r2SCAN predicts that CdInSbTe (R3m, no. 160) has a volume of 35.3 Å^3/atom.
r2SCAN gives CaSiO3 (C2/c) a shear elastic modulus of 44 GPa and a Young's modulus of elasticity of 112 GPa.
r2SCAN+rVV10 predicts that an Ag interstitial defect in ordered Mg0.5Cd0.5Te (P-4m2, no. 115) (remark: may include the filling of a band) has a binding energy Eb of one inserted Ag atom of -1.88 eV.
HSE06 predicts that Cs2S2O6 (P63mc) has a calculated smallest valence-to-conduction band separation at the same k-point of 7.05 eV.
r2SCAN gives Ba3Au2 (R-3, no. 148) a ΔHf of -0.66 eV per atom.
r2SCAN+rVV10 gives the neutral Sn vacancy in HgSnAs2 (I-42d, no. 122) (Sn-rich chemical potentials) a formation energy E_f of 1.62 eV.
PBEsol gives Ti2ZnAl (P4/mmm) a magnetic moment per atom of 0.00 μB per atom.
PBEsol predicts that Nb3Be2B2 (Immm) has a volume of 11.2 Å^3/atom.
HSE06 predicts that AlSiCN (Pmc21, no. 26) has a volume of 10.3 Å^3/atom.
r2SCAN+rVV10 predicts that PbPd3P16F48 (I-4m2, no. 119) has a volume of 17.9 Å^3/atom.
r2SCAN gives Cu4Al (P213) a bulk modulus B of 146 GPa.
r2SCAN+D4 predicts that PtCr2O8 (C2/m, no. 12) has a sliding energy barrier of 9.21 meV Å⁻² and an interlayer slip barrier (harder-to-shear interface if there are two) of 9.21 meV Å⁻².
r2SCAN+rVV10 gives the (10-11) facet of La2InTe (R-3m, no. 166) a work function Φ of 2.72 eV.
r2SCAN predicts that Y4HfN5 (R-3m, no. 166) has a magnetic moment per atom of 0.00 μB per atom.
r2SCAN+rVV10 gives the (013) facet of Ca2GdO3 (Immm, no. 71) a work function Φ of 3.51 eV.
r2SCAN+rVV10 predicts that the (101) facet of LaPd2Al2 (P4/nmm, no. 129) has a work function Φ of 3.19 eV.
r2SCAN gives Sr2Sb2O7 (P-1) a magnetic moment per atom of 0.00 μB per atom.
r2SCAN predicts that GdCo3B2 (P6/mmm) has a volume of 10.9 Å^3/atom. In experiments on it, the volume is 11.29 Å³/atom (diffraction).
r2SCANh gives ZrTi15S32 (R-3m) a volume of 19.9 Å^3/atom.
r2SCAN gives the (01-18) facet of Sc3Rh4Zn (R-3m, no. 166) a surface energy per unit area of 1.85 J/m^2.
HSE06 predicts that Li2Ba2HfSe5 (C2/m, no. 12) has a calculated smallest valence-to-conduction band separation at the same k-point of 1.93 eV and a crystal density of 5.41 g/cm^3.
r2SCAN gives Zr3RuO (Cmcm) a volume of 16.8 Å^3/atom.
r2SCAN gives Zr5Sn3O (P63/mcm, no. 193) a γ (most stable face and termination) of 0.96 J/m^2 and a WF of the most easily formed facet in its most stable termination of 4.02 eV.
r2SCAN gives NiZnBi (F-43m, no. 216) a shear elastic modulus of 34 GPa and a Young's modulus of elasticity of 91 GPa.
PBEsol predicts that ZrAl2Ge (I4/mmm, no. 139) has a bulk modulus B of 114 GPa.
r2SCAN+rVV10 gives the (21-1) facet of Ti5N2 (C2/c, no. 15) a work function Φ of 3.31 eV.
r2SCAN predicts that GdPd3 (Pm-3m, no. 221) (remark: the magnetic order is undecided) has a magnetic moment per atom of 1.78 μB per atom. Measurements on GdPd3 (Pm-3m) find a saturation moment per atom of 1.75 μB (cubic AuCu3 type, 1.8 K, isothermal magnetisation).
HSE06 gives Sn(CO3)2 (R-3) a calculated smallest valence-to-conduction band separation at the same k-point of 5.96 eV and a calculated electronic band gap Eg with SOC included of 5.07 eV.
HSE06 with spin-orbit coupling where it matters, at 300 K gives Ca3Al2P4 (C2/c, no. 15) (carriers: electrons) an electron density-of-states effective mass (HSE06) of 1.01 mₑ.
the study of adsorption in HSE06+D4 (starting from r2SCAN+rVV10's structures) gives the (0001) facet of Cs3P2I9 (P-3m1, no. 164) an energy of adsorption of CO from the D4-corrected HSE06 hybrid functional of -0.16 eV.
r2SCAN+rVV10 gives the (111) facet of AgTe2 (C2/m, no. 12) a surface energy per unit area of 0.34 J/m^2.
r2SCAN+U predicts that the (10-10) facet of Mg2Mn3O8 (P63mc, no. 186) has a surface energy per unit area of 1.28 J/m^2.